HSE06 gives PdAuSn (space group I4mm, no. 107) a lowest zone-center optical phonon frequency (negative if imaginary) of 88.97 cm⁻¹.

N12-SX gives Sr2HfO4 (space group Pbam) (-3% biaxial strain in the (001) plane) a theoretical lowest direct bandgap of 5.214 eV.

MEAM (force field) predicts that rock-salt aluminium nitride (-0.5% biaxial strain in the (111) plane) has a cell volume per atom of 8.5 A^3/atom. As measured, unstrained AlN (P63mc) has a volume of 10.43 Å³/atom (diffraction).

rVV10 predicts that Pb<sub>2</sub>SnBr<sub>6</sub> (space group R-3m, no. 166) (at 4 GPa) has a lowest zone-center optical phonon frequency (negative if imaginary) of 28.42 cm⁻¹.

HSE06 gives In3Ga2P3As2 (space group Imm2) (+2% biaxial strain in the (001) plane, other dimensions held) a theoretical lowest direct bandgap of 0.912 eV, an elastic strain energy of 9.175 meV/atom and a half-trace of the in-plane stress tensor (compression negative) of 2.868 GPa.

LDA predicts that GeS (space group P3m1) (-1% biaxial strain in the (0001) plane) (remark: doubtful: it relaxed to a cell whose proportions differ from the given one's by over 8%) has an elastic strain energy of 1.523 meV/atom and a half-trace of the in-plane stress tensor (compression negative) of -1.179 GPa.

vdW-DF3-opt1 predicts that Li<sub>2</sub>ClI (space group I-42d, no. 122) has a theoretical lowest direct bandgap of 4.398 eV.

PBEsol predicts that Ga<sub>3</sub>BN<sub>2</sub>P<sub>2</sub> (space group P3m1, no. 156) has a lowest zone-center optical phonon frequency (negative if imaginary) of 68.86 cm⁻¹.

PBEsol predicts that Sc<sub>2</sub>ZrTiCu<sub>8</sub> (space group I4/mmm, no. 139) has a ΔE<sub>f</sub> of -0.19 eV/atom.

BEEF-vdW predicts that SrPd2Sb (space group R-3m) has a ΔE<sub>f</sub> of -0.74 eV/atom.

r2SCAN predicts that PdPtS<sub>2</sub> (space group I4<sub>1</sub>22, no. 98) has a ΔE<sub>f</sub> of -0.51 eV/atom.

SevenNet-0 (machine-learned potential) predicts that Ni<sub>3</sub>Al<sub>2</sub>Si (space group P4/mmm, no. 123) has a ΔE<sub>f</sub> of -0.58 eV/atom.

r2SCAN+D3(BJ)-ATM+SOC predicts that ScBS<sub>3</sub> (space group C2/m, no. 12) has a ΔE<sub>f</sub> of -1.22 eV/atom.

PBEsol gives BaPtZn<sub>2</sub>Sn (space group I4mm, no. 107) a cell volume per atom of 22.6 A^3/atom.

PBEsol gives Ti<sub>3</sub>Pt<sub>3</sub>Ge<sub>2</sub>C (space group I-4m2, no. 119) (remark: without LO-TO splitting) a maximum zone-center phonon frequency (no LO-TO splitting) of 333 cm⁻¹.

PBEsol gives TaPt8 (space group I4/mmm) (-0.8% uniaxial strain along [100]) a theoretical bandgap of 0.00 eV.